## monoclinic Mg2HgZnTe4 [Cm]
HSE06 results
calculated band gap: 1.75 eV

## trigonal InCdCrBr6 [P312]
mTASK results
magnetic moment: 0.33 μB per atom

## RbKSc2P2O [I4mm]
PBEsol results
formation energy: -1.53 eV per atom

## tetragonal PbSiGe6 [I-4], -2.25% biaxial strain in the (110) plane
r2SCAN results
density of states within about 0.2 eV of the Fermi level: 0.013 states/eV per atom
energy relative to the unstrained cell: 12.46 meV/atom
mean in-plane stress, positive in tension: -3.559 GPa

## tetragonal Sn3SiO8 [I-42m], on the lattice of Zr3SiO8
vdW-DF2 results
electron effective mass: 0.10 electron masses

## C16H20S2 [P-1], at 2 GPa
CHGNet 0.3.0+D3(BJ) (machine-learned potential) results
lowest optical phonon at the zone centre (negative if imaginary): 41.21 cm⁻¹

## tetragonal UCoP2 [I4/mmm]
PBEsol results
calculated band gap: 0.00 eV

## C14H24Sn2 [C2/m]
r2SCAN+D3(BJ) results
volume: 10.6 Å³ per atom

## GaAl3P4 [Pmm2], +1.5% biaxial strain in the (100) plane
PBEsol results
lowest optical phonon at the zone centre (negative if imaginary): 100.4 cm⁻¹
mean electronic relative permittivity: 8.963
long-wavelength refractive index (mean over directions): 2.994

## C14H12F4Br2N2 [P21/c]
PET-MAD-S 1.6+D3(BJ) (machine-learned potential) results
lowest optical phonon at the zone centre (negative if imaginary): 26.95 cm⁻¹

## tetragonal V5In4 [I4/mmm]
PBEsol results
formation energy: 0.22 eV per atom

## monoclinic AsOF [P2_1], started as P21
SevenNet-0+D3(BJ) (machine-learned potential) results
formation energy: -1.62 eV per atom

## orthorhombic Ag2Al [Pmmn]
MS0 results
density of states within about 0.2 eV of the Fermi level: 0.306 states/eV per atom

## tetragonal Ru5CoNi2 [I4/mmm]
PET-OMat-S (machine-learned potential) results
shear modulus (Hill average): 129.2 GPa
Young's modulus (Hill average): 330.8 GPa
elastic constant C11: 432.1 GPa
elastic constant C12: 133.1 GPa
elastic constant C13: 191.7 GPa
elastic constant C33: 361.5 GPa

## Al6Se5S [P3m1]
PET-OMAD-S+D3(BJ) (machine-learned potential) results
lowest optical phonon at the zone centre (negative if imaginary): 22.28 cm⁻¹

## O3-NaScO2, +6.75% shear strain between [0001] and [1-100]
DD-RSH-CAM results
calculated band gap: 7.55 eV

## zinc-blende magnesium monosulfide
PBEsol results
remark: doubtful: two programs disagree under PBEsol; without LO-TO splitting
highest zone-center phonon: 334 cm⁻¹
measured: MgS (Fm-3m): highest zone-centre phonon 240 cm⁻¹ (infrared spectroscopy)

## delta-molybdenum mononitride [P6_3mc], at 15 GPa
r2SCAN results
density of states within about 0.4 eV of the Fermi level: 0.359 states/eV per atom

## hexagonal YPt2Zn3 [P6/mmm]
PET-OMat-S (machine-learned potential) results
elastic constant C44: 43.50 GPa
Poisson's ratio (Hill average): 0.324
longitudinal speed of sound in a polycrystal: 4.113 km/s
transverse speed of sound in a polycrystal: 2.099 km/s
elastic Debye temperature: 269.8 K

## trigonal AuNi2InSb [P3m1]
r2SCAN results
density of states within about 0.2 eV of the Fermi level: 0.383 states/eV per atom
shear modulus (Hill average): 43.40 GPa
Young's modulus (Hill average): 116.7 GPa
elastic constant C11: 189.0 GPa
elastic constant C12: 115.9 GPa
elastic constant C13: 81.62 GPa

## triclinic Cs2CaSnO4 [P1]
MS-B86bl results
remark: doubtful: it includes the strain energy of another functional's geometry
energy relative to the P2/m order: -1.541 meV/atom

## monoclinic C9H3Cl2NO2S [C2/c]
r2SCAN+D3(BJ) results
remark: doubtful
hole mass (harmonic mean over directions): 5.571 m_e

## tetragonal Y5Se4S [I4/mmm], on the lattice of La5Se4S
HSE06 results
density of states within about 0.2 eV of the Fermi level: 0.500 states/eV per atom

## Ag2AlGaSTe3 [P1]
LDA results
remark: doubtful: it includes the strain energy of another functional's geometry
formation energy: -0.29 eV per atom